Calculated properties

r2SCAN predicts that rhombohedral InScGa2O6 (R3) has a lattice constant a of 5.183 Å and a lattice constant c of 14.04 Å. PBEsol gives a Hg atom occupying a Ga lattice site (site 2 of 2) in rhombohedral ordered In0.5Ga0.5As0.75Sb0.25 (R3m) (1 out of 8) a lattice constant a of 4.228 Å, a lattice constant c of 42.13 Å, a mean distance from the doped site to its 4 nearest neighbours of 2.611 Å and a change in volume per atom of 0.719 %. PBEsol predicts that Fe2P-type dipalladium silicide has a lattice constant a of 6.468 Å, a lattice constant c of 3.455 Å, a density of 9.589 g/cm³, a mean distance to the nearest neighbour of 2.457 Å and a shortest distance between two atoms of 2.408 Å. As measured, it has a = 6.49, c = 3.43 Å (C22) and a density of 9.59 g/cm³. PBEsol gives β-brass (CuZn) a lattice constant a of 2.904 Å, a density of 8.746 g/cm³, a mean distance to the nearest neighbour of 2.515 Å and a shortest distance between two atoms of 2.515 Å. As measured, CuZn (Pm-3m) has a = 2.94 Å (β-brass, CsCl type, 298 K) and a density of 8.32 g/cm³ (zhanghengite, calculated from X-ray cell). r2SCAN predicts that a P atom occupying a C lattice site (next to 3 Nb and 3 W) in hexagonal NbWC2 (P-6m2) (1 out of 16) has a lattice constant a of 3.144 Å, a lattice constant c of 10.62 Å, a mean distance from the doped site to its 6 nearest neighbours of 2.404 Å and a change in volume per atom of 3.149 %. PBE+D3(BJ) predicts that a Cd atom occupying an In lattice site in hexagonal ordered In0.5Ga0.5Se0.5Te0.5 (P-6m2) (1 out of 8) has a lattice constant a of 4.012 Å, a lattice constant c of 16.62 Å, a mean distance from the doped site to its 4 nearest neighbours of 2.788 Å and a change in volume per atom of -1.295 %. r2SCAN predicts that a N atom occupying an O lattice site in rhombohedral AuInO2 (R-3m) (25% N-doped) has a lattice constant a of 3.315 Å, a lattice constant c of 18.68 Å, a mean distance from the doped site to its 4 nearest neighbours of 2.141 Å and a change in volume per atom of -0.028 %. PBEsol predicts that trigonal MgLaGa (P31m) has a lattice constant a of 7.480 Å and a lattice constant c of 4.582 Å. PBEsol gives a B atom occupying a C lattice site (next to 4 Ta and 2 Zr) in cubic ZrTa3C4 (Pm-3m) (1 out of 16) a lattice constant a of 4.497 Å, a mean distance from the doped site to its 6 nearest neighbours of 2.263 Å and a change in volume per atom of 0.512 %. PBE gives a P atom occupying a Si lattice site (next to 1 C) in trigonal GeSi3C3Sn (P3m1) (1 out of 12) a lattice constant a of 3.390 Å, a lattice constant c of 11.48 Å, a mean distance from the doped site to its nearest neighbour of 1.828 Å and a change in volume per atom of -0.017 %. r2SCAN predicts that orthorhombic ordered SrIn0.5Al3.5 (C222) has a lattice constant a of 6.357 Å, a lattice constant b of 11.24 Å and a lattice constant c of 6.441 Å. r2SCAN predicts that cubic perovskite CsCdBr3 (Pm-3m) has a lattice constant a of 5.545 Å, a density of 4.723 g/cm³, a mean distance to the nearest neighbour of 3.002 Å and a mean distance from Cs to its 12 nearest neighbours of 3.921 Å. When it is measured, a = 5.33 Å (diffraction). When CsCdBr3 (hexagonal, P63/mmc) is measured, the density is 4.77 g/cm³. r²SCAN+D3(BJ) gives WMoSe4 (Pmmn) a lattice constant a of 3.301 Å, a lattice constant b of 13.04 Å, a lattice constant c of 5.719 Å, a density of 8.037 g/cm³, a mean distance to the nearest neighbour of 2.526 Å and a mean spacing of the layers of 6.518 Å. PBEsol gives C substituting for N (site 3 of 3) in Sc4AlN5 (R-3m) (1 in 20) a lattice constant a of 3.111 Å, a lattice constant c of 38.06 Å, a mean distance from the doped site to its 6 nearest neighbours of 2.240 Å and a change in volume per atom of 0.575 %. PBE predicts that a N atom occupying an O lattice site in tetragonal SrCu2O2 (I41/amd) (25% N-doped) has a lattice constant a of 5.554 Å, a lattice constant c of 9.880 Å and a mean distance from the doped site to its 2 nearest neighbours of 1.808 Å. PBEsol gives alpha-NaH2N (Fddd) (remark: doubtful) a lattice constant a of 7.851 Å. As measured, it has a = 8.061, b = 8.949, c = 10.456 Å (diffraction, on the paper's own axes). PBEsol gives monoclinic ordered SnS0.5Te0.5 (Cm) a lattice constant a of 7.376 Å, a lattice constant b of 4.258 Å, a lattice constant c of 7.307 Å, a density of 6.101 g/cm³, a mean distance to the nearest neighbour of 2.940 Å and a β of the conventional cell of 109.6 °. PBEsol predicts that rhombohedral ZnO (zinc monoxide) (R3m) has a lattice constant a of 3.221 Å and a lattice constant c of 39.29 Å. PBE predicts that SnSi5C4Ge2 (P3m1) has a lattice constant a of 3.390 Å and a lattice constant c of 17.52 Å. PBE predicts that monoclinic ordered Mg0.75Zn0.25O (C2/m) has a lattice constant a of 10.01 Å, a lattice constant b of 3.022 Å, a lattice constant c of 5.228 Å and a β of the conventional cell of 100.1 °. LDA predicts that orthorhombic SiO2 (silicon(IV) oxide) (C2221) has a lattice constant a of 4.873 Å, a lattice constant b of 8.806 Å, a lattice constant c of 8.129 Å, a density of 2.288 g/cm³, a mean distance to the nearest neighbour of 1.614 Å and a shortest distance between two atoms of 1.608 Å. Experiment gives it a = 5.034, b = 8.755, c = 8.212 Å (diffraction, on the paper's own axes) and a density of 2.26 g/cm³ (α-tridymite). PBE predicts that a Cl atom occupying an O lattice site (next to 3 Mg and 3 Zn) in trigonal Mg2ZnO3 (P-3m1) (1 out of 12) has a lattice constant a of 3.096 Å, a lattice constant c of 7.671 Å, a mean distance from the doped site to its 6 nearest neighbours of 2.414 Å and a change in volume per atom of 8.320 %. PBEsol gives CuBiOTe (P4/nmm) a lattice constant a of 4.000 Å, a lattice constant c of 9.518 Å, a density of 9.074 g/cm³, a mean distance to the nearest neighbour of 2.486 Å and a shortest distance between two atoms of 2.345 Å. Experiment gives CuBiOTe (P4/nmm) a = 4.041, c = 9.524 Å. PBE+D3(BJ) predicts that hexagonal ordered InSe0.5S0.5 (P63mc) has a lattice constant a of 3.955 Å, a lattice constant c of 16.49 Å, a density of 5.065 g/cm³, a mean distance to the nearest neighbour of 2.598 Å and a mean spacing of the layers of 8.246 Å.